Calculated properties

With hybrid DFT (HSE06), we obtain for hexagonal Ga₂CuAgO₄ [No. 187] (under an applied pressure of 3 GPa) a calculated bandgap of 1.78 eV.
With PET-OMat-S (machine-learned potential), we obtain for trigonal Ga₂Ni₂YMg [No. 164] a Hill shear modulus of 39.05 GPa, a Young's modulus (Voigt–Reuss–Hill average) of 102.5 GPa, a C11 of 176.1 GPa, a C12 of 76.62 GPa, a C13 of 57.92 GPa and a C33 of 110.8 GPa.
With optB88-vdW, we obtain for cubic barium iron tantalate (Ba₂FeTaO₆) [No. 225] (at the lattice parameters of Ba₂AlTaO₆) an electronic DOS in a window of about ±0.2 eV centered on the Fermi energy of 0.203 states/eV per atom, a near-E_F spin polarization of 8.17 % and a maximum site-projected spin moment of 3.886 Bohr magnetons.
With DFT (PBEsol), we obtain for post-perovskite MgGeO3 [Cmcm] (+1.5% uniaxial strain along [010]) a static dielectric constant ε_0 of 22.2. When unstrained MgGeO3 (Pbca) is measured, the static permittivity is 6.8 (polycrystal, microwave dielectric measurement).
Calculations on LaNiO3 [Imma] with DFT (r2SCAN) yield a lowest q = 0 optical phonon frequency ν_opt (minus sign if imaginary) of 59.11 cm^-1.
With PBE0, we obtain for Ba3SeO6 [R-3] a Hill shear modulus of 24.51 GPa, a Young's modulus (Voigt–Reuss–Hill average) of 68.28 GPa, a C11 of 142.3 GPa, a C12 of 86.38 GPa, a C13 of 86.76 GPa and a C33 of 152.3 GPa.
Calculations on tetragonal AuCuSr₂O₄ [No. 123] with DFT (PBEsol) (remark: without LO-TO splitting) yield a highest optical phonon frequency at Γ of 694 cm^-1.
Calculations on rhombohedral InRbC₂O₆ [No. 148] with r²SCAN+D3(BJ) yield a lowest q = 0 optical phonon frequency ν_opt (minus sign if imaginary) of 75.89 cm^-1, an orientationally averaged electronic relative permittivity ε_r,∞ of 2.601, a directionally averaged long-wavelength refractive index of 1.613 and an extraordinary minus ordinary refractive index of -0.202.
Calculations on trigonal TiScN [No. 156] with hybrid DFT (HSE06) yield an atomic volume of 14.0 Å³ per atom.
With OFR2, we obtain for cubic gold (Au) [No. 225] (uniaxial [001] strain of +3%, laterally clamped) a bulk resistivity × MFP, basal plane of 8.596 10⁻¹⁶ Ω m², a product of resistivity and electron mean free path along the c direction of 8.479 10⁻¹⁶ Ω m², an elastic strain energy of 7.214 meV/atom and a uniaxial stress σ (positive in tension) of 4.775 GPa.
Calculations on rhombohedral GaAlPdBa [No. 160] (at the lattice parameters of BaPdZnGa) with DFT (PBEsol) (remark: doubtful) yield a c-axis Drude plasma frequency of 3.061 eV and a product of resistivity and electron mean free path along the c direction of 16.52 10⁻¹⁶ Ω m².
With DFT (PBEsol), we obtain for orthorhombic Rb₅ClI₄ [No. 71] an average electron effective mass of 0.34 m0.
With hybrid DFT (HSE06), we obtain for rhombohedral Cu₃K₃P₂ [No. 166] a calculated bandgap of 2.07 eV.
With PET-OMat-S (machine-learned potential), we obtain for NiTi [P21/m] (+2.4% shear strain between [100] and [010]) (remark: without LO-TO splitting) a highest optical phonon frequency at Γ of 242 cm^-1.
Calculations on TiRhNiCu [Pmmm] with WC yield a calculated bandgap of 0.00 eV.
With DFT (r2SCAN), we obtain for VTa [P4/nmm] (on the lattice of VW) a resistivity ρ at 300 K of 23.7 μΩ·cm.
Calculations on orthorhombic NbW₂ [No. 63] (ε_biax = -2.4% in the (100) plane) with DFT (r2SCAN) yield a distance from Nb to its farthest first-shell neighbor of 2.784 Å and a strain component in the direction normal to (100) of 1.977 %.
With HSE03, we obtain for tetragonal CuCaAsN [No. 129] an electronic DOS in a window of about ±0.2 eV centered on the Fermi energy of 0.172 states/eV per atom.
With r²SCAN50, we obtain for PbGe2Si5 [I-42m] an atomic volume of 22.1 Å³ per atom.
With DFT-LDA, we obtain for orthorhombic Al₆CdZn₂W₃ [No. 69] an electronic DOS in a window of about ±0.4 eV centered on the Fermi energy of 0.143 states/eV per atom.
Calculations on hcp nickel with r²SCAN+SOC yield a magnetic moment per atom of 0.68 μB per atom. Measurements on Ni (fcc) find a saturation moment per atom of 0.62 μB (total moment, extrapolated to 0 K, spontaneous magnetisation).
With DFT-LDA, we obtain for orthorhombic Al₂Co₃B₂ [No. 65] an electronic DOS in a window of about ±0.2 eV centered on the Fermi energy of 0.654 states/eV per atom.
With OFR2, we obtain for tetragonal Ga₂NiCo [No. 123] an electronic DOS in a window of about ±0.2 eV centered on the Fermi energy of 0.372 states/eV per atom, a Fermi-surface average of v_F of 5.665 10⁵ m/s, a near-E_F spin polarization of 3.07 % and a maximum site-projected spin moment of 0.847 Bohr magnetons.
Calculations on tetragonal PtRhCo₈ [No. 83] with GAM yield a calculated bandgap of 0.00 eV.